First-principles data

We ran rMS-RPBEl on orthorhombic Cs$_2$Rb$_2$AuBr$_3$ [Cmmm] and found that its formation enthalpy is -1.42 eV per atom.
We ran GW (G0W0@r²SCAN) on Zr3S2Se4 [P3m1] and found that its computed lowest direct band-gap energy E$_{dir}$ is 1.869 eV.
We ran PET-MAD-S 1.6 (machine-learned potential) on MgIn2Se4 [I-42m] and found that its minimum optical phonon frequency ω$_{min}$ at the Γ point (imaginary modes negative) is 66.42 cm⁻¹.
We ran DFT (r2SCAN) on BaCaBO3F [P-6] and found that its static dielectric constant is 12.2.
We ran DFT-PBEsol on tetragonal Ag$_8$In [I4/mmm] and found that its computed band gap E$_g$ is 0.00 eV.
We ran hybrid DFT (HSE06) on orthorhombic tridymite (SiO$_2$) [C222$_1$] (-1% biaxial strain parallel to (100)) and found that its computed lowest direct band-gap energy E$_{dir}$ is 7.476 eV, its energy difference ΔE with respect to the unstrained lattice is 0.892 meV atom⁻¹ and its average in-plane stress (tensile positive) is -0.939 GPa. In the lab, unstrained SiO2 (P42/mnm) shows an optical gap of 8.75 eV (single crystal, 290 K, optical absorption threshold).
When zincblende BeSe is calculated with LAK, the computed band gap E$_g$ is 3.56 eV. Measurements on BeSe (F-43m) find a band gap of 4.2 eV.
When monoclinic ordered Zr$_{0.5}$Ti$_{0.5}$Ge$_{0.5}$Si$_{1.5}$ [C2] is calculated with PET-OMat-S (machine-learned potential) (remark: without LO-TO splitting), the highest optical phonon frequency at Γ is 377 cm⁻¹.
When monoclinic ordered In$_{0.75}$Ga$_{0.25}$P$_{0.5}$Sb$_{0.5}$ [Cm] (under 1 GPa) is calculated with MACE-MPA-0 (machine-learned potential), the mean atomic volume is 28.9 Å³/atom.
We ran PET-MAD-S 1.6 (machine-learned potential) on orthorhombic ordered Hf$_{0.5}$Zr$_{0.5}$TaSi [Fmm2] and found that its formation enthalpy is -0.71 eV per atom.
When trigonal ordered CdS$_{0.5}$Te$_{0.5}$ [P3m1] is calculated with PET-OMAD-S (machine-learned potential), the elastic stiffness constant C$_{44}$ is 8.65 GPa, the ν$_H$ is 0.384, the longitudinal wave velocity of the polycrystalline aggregate is 3.407 km s⁻¹, the transverse sound velocity v$_t$ of the polycrystalline aggregate is 1.480 km s⁻¹ and the elastic Debye temperature θ$_D$ is 161.5 K.
We ran optB88-vdW on orthorhombic AuCu$_2$Al [Pmmm] and found that its density of states within about 0.2 eV of the Fermi energy is 0.314 states/eV per atom and its average Fermi velocity is 9.355 10⁵ m/s.